Calculated properties

r2SCAN run on indium gallium phosphide InGaP₂ (space group P4̄m2) finished: hole conductivity effective mass (directional harmonic mean) = 0.206 m_e, isotropic shear modulus μ (Hill approximation) = 43.13 GPa, Young's modulus E in the Hill approximation = 109.3 GPa, second-order elastic constant C11 = 144.2 GPa, second-order elastic constant C12 = 31.14 GPa
PBE run on KLaZr2O6 (space group I-42m) (remark: doubtful: it includes the strain energy of another functional's geometry) finished: ΔH_f = -3.25 eV/atom
PBE run on intermetallic TaIrAl₂ (space group I4̄m2), +1.2% [110] uniaxial strain finished: N(E_F) = 0.562 states/eV per atom, Fermi velocity averaged over the Fermi surface = 3.407 10⁵ m/s
PBEsol run on GeSi3O8 (space group Fmm2), at 6 GPa finished: electron effective mass m* = 0.64 m_e
PBE run on Ge2HfSiO6 (space group P4/mmm), on the lattice of Ge2HfTiO6 finished: calculated direct band gap = 1.256 eV
optB88-vdW run on WMo3S8 (space group P-6m2), -0.8% biaxial strain in the (0001) plane (remark: doubtful: it includes the strain energy of another functional's geometry) finished: strain energy = -1.253 meV per atom
HSE06 run on Sn2SiGeO8 (space group Pmmm) finished: calculated direct band gap = 2.954 eV
HSE06 run on AlBiFe2O6 (space group R3), +1.5% uniaxial strain along [0001] finished: net spin moment = 0.00 μB per atom
PBE run on LiZnC12 (space group P6/mmm) (remark: doubtful: it relaxed to a cell whose proportions differ from the given one's by over 8%) finished: V/N = 13.0 Å3/atom
PBE run on HfZr2Al (space group Fm-3m) finished: DOS near E_F (about ±0.2 eV) = 1.403 states/eV per atom, Fermi velocity averaged over the Fermi surface = 2.507 10⁵ m/s
MACE-MPA-0 (machine-learned potential) run on Mg3Cu3As4 (space group P-43m) (remark: without LO-TO splitting) finished: highest optical phonon frequency at Γ = 259 1/cm
PBEsol run on iridium nickel silicide Ir₃NiSi₈ (space group Pmmm) finished: ΔH_f = -0.55 eV/atom
PBE run on magnesium zinc oxide MgZn₃O₄ (space group P3m1), +1% biaxial (0001) strain at constant perpendicular cell length finished: calculated direct band gap = 1.113 eV [experiment: Mg0.25Zn0.75O (alloy, wurtzite, P63mc): band gap = 3.8 eV (film, 300 K, optical absorption)]
rev-vdW-DF2 run on Sn₂Ge₂Se₃Te (space group Pm) finished: V/N = 27.0 Å3/atom
PET-OMat-S (machine-learned potential) run on Cu₂SSe (space group P3m1), biaxial ε_∥ = -0.75%, (0001) plane finished: V/N = 18.4 Å3/atom
LDA (VWN)+SOC run on cerium nitride CeN (space group Fm3̄m) (remark: doubtful) finished: DOS near E_F (about ±0.2 eV) = 1.492 states/eV per atom